Computed values

| Crystal | Symmetry | Case | experimental value | Method | Remark | Result |
|---|---|---|---|---|---|---|
| Y3PdNiCuSi3 | P-6 | -1.2% biaxial strain in the (0001) plane | - | CHGNet 0.3.0 (machine-learned potential) | - | volume 17.9 Å³/atom |
| kyanite (Al2SiO5) | P-1, No. 2 | +3% uniaxial deformation along [010] | unstrained Al2SiO5 (P-1): volume = 9.13 Å³/atom (diffraction) | PET-OMat-S (machine-learned potential) | - | volume 9.6 Å³/atom |
| Co2Pd3Pt3 | Fmmm | - | - | GGA-PBEsol | not the ground state | magnetic moment 0.00 Bohr magnetons per atom |
| Rh4NiAg5 | P3m1, No. 156 | - | - | PET-OMat-S (machine-learned potential) | without LO-TO splitting | ω_max(Γ) 251 cm-1 |
| SmSnO | P4/nmm | - | - | GGA-PBEsol | - | volume 21.1 Å³/atom |
| Li2CaGe | Fm-3m, No. 225 | - | - | HSEsol | - | bulk elastic modulus 42 GPa |
| Cs3TaSe3Te | Cmc21, No. 36 | - | - | GGA-PBEsol | - | volume 41.0 Å³/atom |
| TaWNiAl5 | Pmm2, No. 25 | - | - | SCAN | - | calculated Eg 0.00 eV |
| ScGa2N3 | Amm2 | on the lattice of ScAl2N3 | - | r²SCAN | - | orientationally averaged effective hole mass (harmonic average) 0.415 m0 |
| Ba4Ir4Ga2SiGe | I4mm, No. 107 | - | - | GGA-PBEsol | - | density of states within about 0.4 eV of the Fermi energy 0.532 states/eV per atom |
| Mg2Pt4B | Cmmm, No. 65 | -2% (001) biaxial strain | - | HSE03 | - | calculated Eg 0.00 eV |
| Ag4CuIn5 | P3m1, No. 156 | - | - | GGA-PBEsol | - | ΔEf 0.07 eV/atom |
| CeCuPb | P63/mmc, No. 194 | - | - | PBEsol+SOC | - | calculated Eg 0.00 eV |
| Sc3Hf2TaRu6 | Cmmm, No. 65 | - | - | GGA-PBEsol | without LO-TO splitting | ω_max(Γ) 299 cm-1 |
| Cu2Sb-type MnAlGe | - | +0.5% uniaxial deformation along [100] | unstrained MnAlGe (P4/nmm): volume = 15.15 Å³/atom (diffraction) | PET-OMat-S (machine-learned potential) | - | volume 14.9 Å³/atom |
| La2CoPtC | P4/mmm, No. 123 | constrained to the La2CoAuC lattice | - | r2SCAN+rVV10 | - | magnetic moment 0.00 Bohr magnetons per atom |